Simulation summary

## zinc germanium nitride (ZnGeN2) (space group P-6m2)
PBE+D3 results
density of states within about 0.2 eV of the Fermi level: 0.379 states/eV per atom
mean Fermi velocity: 3.175 10⁵ m/s

## AlB7N8 (space group P-6m2), at 3 GPa
HSE06@PBE results
calculated smallest direct gap: 3.848 eV

## lanthanum lutetium oxide (LaLuO3) (space group P3m1)
MACE-MPA-0 (machine-learned potential) results
elastic constant C11: 169.3 GPa
elastic constant C12: 150.2 GPa
elastic constant C13: 74.78 GPa
elastic constant C33: 147.1 GPa
elastic constant C44: 49.54 GPa

## rutile magnesium fluoride, +1.5% isotropic strain within the (001) plane
DFT (PBE) results
energy relative to the unstrained cell: 2.124 meV/atom
mean in-plane stress, positive in tension: 2.487 GPa

## Rb2Cu2Cl3Br3 (space group Cm)
DFT (PBEsol) results
density: 4.160 g/cm³
mean distance to the nearest neighbour: 2.575 Å
lattice constant a: 12.13 Å
lattice constant b: 6.890 Å
lattice constant c: 6.154 Å
β of the conventional cell: 91.13 °

## carbon (C), isolated sheet, biaxial strain ε_∥ = -1.2%
CHGNet 0.3.0 (machine-learned potential) results
remark: without LO-TO splitting
highest zone-center phonon frequency: 1329 cm⁻¹

## CrTiHfN3 (space group P3m1)
DFT (PBE) results
lattice constant a: 3.093 Å
lattice constant c: 7.275 Å
density: 8.828 g/cm³
mean distance to the nearest neighbour: 2.135 Å
shortest distance from Ti to its first shell of neighbours: 2.143 Å
longest distance from Ti to its first shell of neighbours: 2.178 Å

## Ag2SeS (space group R-3m)
PET-OMat-S (machine-learned potential) results
volume: 19.6 Å³ per atom

## Ga4SbAs3 (space group P-43m), with the lattice vectors of In4SbAs3
DFT (PBEsol) results
bulk modulus: 19 GPa

## In2AlSb3 (space group C222)
DFT (PBEsol) results
volume: 32.7 Å³ per atom

## AgCuHgI4 (space group P222)
optB88-vdW+U results
hole mass (harmonic mean over directions): 0.456 m_e

## ZrOHCl (space group Pmm2)
PW91 results
density of states within about 0.2 eV of the Fermi level: 0.581 states/eV per atom
mean Fermi velocity: 2.170 10⁵ m/s

## La8N4S3Se3 (space group Pm), -1.5% isotropic strain within the (001) plane
DFT (PBEsol) results
hole mass (harmonic mean over directions): 1.004 m_e
energy relative to the unstrained cell: 3.640 meV/atom
mean in-plane stress, positive in tension: -1.551 GPa

## wurtzite GaAs (space group P63mc), -1.5% biaxial strain in the (0001) plane
GFN1-xTB (tight binding) results
lowest optical phonon at the zone centre (negative if imaginary): 45.75 cm⁻¹

## LuAgV4O12 (space group P-1)
vdW-DF-C09 results
calculated smallest direct gap: 1.547 eV

## D022 zirconium trialuminide
DFT (LDA) results
density of states within about 0.2 eV of the Fermi level: 0.335 states/eV per atom
mean Fermi velocity: 5.980 10⁵ m/s

## cubic strontium zirconate (space group Pm-3m), at 7.5 GPa
LAK results
calculated band gap: 4.10 eV

## NdNiO3 (space group Pnma)
PBE+U results
lattice constant a: 5.518 Å
lattice constant b: 7.719 Å
lattice constant c: 5.425 Å
measured: a = 5.382, b = 7.61, c = 5.389 Å (diffraction, on the paper's own axes)

## Nb3W3Zn4 (space group Amm2), -1.2% isotropic strain within the (010) plane
DFT (PBE) results
lattice constant a: 3.390 Å
lattice constant b: 9.675 Å
lattice constant c: 9.472 Å
density: 11.67 g/cm³
mean distance to the nearest neighbour: 2.489 Å
shortest distance from Nb to its first shell of neighbours: 2.538 Å

## ScGaAl2N4 (space group P3m1)
AM05 results
calculated smallest direct gap: 2.967 eV

## mullite-type Bi2Al4O9, +2% biaxial strain in (001), no Poisson relaxation
DFT (PBE) results
energy relative to the unstrained cell: 7.348 meV/atom
mean in-plane stress, positive in tension: 4.574 GPa

## molybdenum mononitride (MoN) (space group P63/mmc), -1% isotropic strain within the (0001) plane
DFT (PBE) results
density of states within about 0.2 eV of the Fermi level: 0.389 states/eV per atom
energy relative to the unstrained cell: 4.881 meV/atom
mean in-plane stress, positive in tension: -7.422 GPa

## GeSb2Se2Te2, isolated sheet
hybrid DFT (HSE06) results
remark: doubtful: the step to a band edge, which was taken from another method's bands, may not hold here
calculated smallest direct gap: 0.533 eV

## HfSSe, isolated sheet, uniaxial Δa/a_0 = +1.6% at fixed transverse dimensions, with a the shortest lattice vector
DFT (LDA) results
energy relative to the unstrained cell: 1.905 meV/atom
uniaxial stress, positive in tension: 1.242 N/m